Simulation summary

monoclinic TaMo<sub>2</sub>Si<sub>6</sub> [C2/m, No. 12]
functional: MACE-MPA-0 (machine-learned potential)
polycrystalline shear modulus in the Voigt-Reuss-Hill approximation: 158.2 GPa
E<sub>Hill</sub>: 387.6 GPa
Voigt-Reuss-Hill Poisson ratio ν<sub>VRH</sub>: 0.225
polycrystalline longitudinal sound velocity: 7.859 km/s
shear sound speed (polycrystalline): 4.681 km/s
Debye temperature derived from elastic moduli: 642.7 K

antiperovskite Ca3SnO [Pm-3m], Lu substituting for Ca, 1 in 21
functional: r2SCAN
lattice parameter along the a axis: 4.807 Å
average bond length at the dopant site (2 nearest neighbors): 2.268 Å
atomic volume change ΔΩ/Ω<sub>0</sub>: -0.653 %

monoclinic GaAlBAs<sub>3</sub> [Pm, No. 6], sulfur-on-arsenic substitution (S<sub>As</sub>) (site 6 of 6), 1 of 24 replaced
functional: HSE06
computed maximum bandgap in the neighbourhood of the Fermi energy: 1.143 eV
computed ε(lowest unoccupied) − ε(highest occupied): 0.000 eV

orthorhombic Pd<sub>3</sub>Se [Cmcm, No. 63], (100) face, 11.5 Å thick film
functional: r2SCAN
DOS within ~0.2 eV of E<sub>F</sub>: 0.555 states/eV per atom

hexagonal Sr<sub>2</sub>CoCuP<sub>2</sub> [P-6m2, No. 187]
functional: PBEsol
remark: without LO-TO splitting
highest Γ-point phonon frequency: 323 cm⁻¹

trigonal In<sub>6</sub>NP<sub>4</sub>As [P3m1, No. 156], neutral indium antisite on the phosphorus site (In<sub>P</sub>) (site 4 of 4), 36-atom cell, μ<sub>i</sub> = μ<sub>i</sub>(pure element)
functional: optB88-vdW
remark: doubtful: it includes the strain energy of another functional's geometry
E<sub>form</sub>: 2.44 eV

Li2HOCl [P4mm]
functional: r²SCAN+D3(BJ)
electron effective mass: 0.51 mₑ

tetragonal MgSc<sub>5</sub>Zn<sub>4</sub> [P4/mmm, No. 123], (110) face, 9.3 Å thick film
functional: r²SCAN+D3(BJ)-ATM
DOS within ~0.2 eV of E<sub>F</sub>: 1.155 states/eV per atom

BaCaTe4 [P4/nbm], (100) surface, 10.3 Å film
functional: r2SCAN
surface energy: 0.42 J m-2

LaCN2Cl [P21/m]
functional: r2SCAN
density ρ: 4.444 g/cm³
average nearest-neighbor distance ⟨d<sub>NN</sub>⟩: 1.854 Å
lattice parameter along the a axis: 5.340 Å
lattice parameter b: 4.027 Å
lattice constant c: 7.578 Å
conventional unit cell angle β: 100.5 °
measured: a = 5.33, b = 4.03, c = 7.545 Å (single crystal, 293 K, single-crystal X-ray diffraction, on the paper's own axes)

orthorhombic TaW<sub>2</sub>Al [Immm, No. 71]
functional: HSE06
remark: doubtful: it relaxed to a cell whose proportions differ from the given one's by over 8%
atomic volume: 16.3 A^3/atom

tetragonal TiMoAl<sub>6</sub> [P4/mmm, No. 123], germanium-on-aluminum substitution (Ge<sub>Al</sub>) (next to 8 Al and 4 Ti), 1 of 24 replaced
functional: SCAN
DOS within ~0.4 eV of E<sub>F</sub>: 0.326 states/eV per atom